Computed values

According to SevenNet-0 (machine-learned potential), HfTi3Ga2N2 [P3m1] (remark: without LO-TO splitting) has a highest zone-center phonon of 546 cm-1.
At the DFT (PBEsol) level, Mn2FePb [F-43m] (remark: not the ground state; without LO-TO splitting) shows a highest zone-center phonon of 242 cm-1.
According to DFT (PBEsol), Cd2Be3S3Se2 [Imm2] (remark: without LO-TO splitting) has a highest zone-center phonon of 568 cm-1.
At the r2SCAN meta-GGA level, TiNbMoCu [F-43m] (+0.5% biaxial strain in the (001) plane) (remark: without LO-TO splitting) shows a highest zone-center phonon of 237 cm-1.
At the DFT (PBEsol) level, ZnSe [I4/m] (remark: without LO-TO splitting) shows a highest zone-center phonon of 261 cm-1. Measurements on ZnSe (zinc blende, F-43m) find a highest zone-centre phonon of 205 cm⁻¹ (powder, 300 K, Raman scattering).
According to rVV10, HgCN2 [P21/c] (+3% biaxial strain in the (010) plane, other dimensions held) (remark: without LO-TO splitting) has a highest zone-center phonon of 2031 cm-1.
According to r2SCAN meta-GGA, In3Al2AsSb4 [R3m] (-1.5% biaxial strain in the (0001) plane, other dimensions held) (remark: without LO-TO splitting) has a highest zone-center phonon of 359 cm-1.
At the SevenNet-0 (machine-learned potential) level, K3SbS3 [R3m] (remark: without LO-TO splitting) shows a highest zone-center phonon of 316 cm-1.
According to SevenNet-l3i5 (machine-learned potential), Cu2ZnGeTe4 [I-4] (-1% uniaxial strain along [100]) (remark: without LO-TO splitting) has a highest zone-center phonon of 210 cm-1.
At the DFT (PBEsol) level, In2Se [P-3m1] (on the lattice of In2Te) (remark: without LO-TO splitting) shows a highest zone-center phonon of 103 cm-1.
At the DFT (PBEsol) level, Pb2HfTiO6 [R3] (remark: without LO-TO splitting) shows a highest zone-center phonon of 662 cm-1.
At the DFT (PBEsol) level, Ba2Au2Sn [Immm] (-3% biaxial strain in the (100) plane) (remark: without LO-TO splitting) shows a highest zone-center phonon of 119 cm-1.
At the HSE06 hybrid DFT level, Y2BiO2 [I4/mmm] (+2.4% biaxial strain in the (100) plane) (remark: without LO-TO splitting) shows a highest zone-center phonon of 534 cm-1.
According to DFT-LDA, Zn3Se2Te [Imm2] (remark: without LO-TO splitting) has a highest zone-center phonon of 228 cm-1.
According to r2SCAN meta-GGA, Au2HgSiS3Te [Cm] (+0.75% biaxial strain in the (001) plane) (remark: without LO-TO splitting) has a highest zone-center phonon of 507 cm-1.
According to r2SCAN meta-GGA, YAgS2 [P-421m] (remark: without LO-TO splitting) has a highest zone-center phonon of 323 cm-1.
At the SevenNet-l3i5 (machine-learned potential) level, Ca2Ir3As [R-3m] (remark: without LO-TO splitting) shows a highest zone-center phonon of 240 cm-1.
At the PET-OMat-S (machine-learned potential) level, Cr2FeAl [Pmmm] (-2.4% biaxial strain in the (001) plane) (remark: without LO-TO splitting) shows a highest zone-center phonon of 438 cm-1.
According to r2SCAN+rVV10, NbReSe2Te2 [P3m1] (remark: without LO-TO splitting) has a highest zone-center phonon of 289 cm-1.
According to DFT-LDA, BrF5 [Cmc21] (remark: without LO-TO splitting) has a highest zone-center phonon of 639 cm-1.
At the r2SCAN meta-GGA level, LaFe2Ge2 [I4/mmm] (+0.8% uniaxial strain along [100]) (remark: without LO-TO splitting) shows a highest zone-center phonon of 316 cm-1.
At the DFT (PBEsol) level, Zn6ZrO8 [Fm-3m] (remark: without LO-TO splitting) shows a highest zone-center phonon of 622 cm-1.
According to HSE06 hybrid DFT, Ba4As2HBr [R-3m] (+3% biaxial strain in the (0001) plane, other dimensions held) (remark: without LO-TO splitting) has a highest zone-center phonon of 544 cm-1.
According to r2SCAN meta-GGA, LiScSn2O6 [R3] (+2.4% uniaxial strain along [0001], other dimensions held) (remark: without LO-TO splitting) has a highest zone-center phonon of 682 cm-1.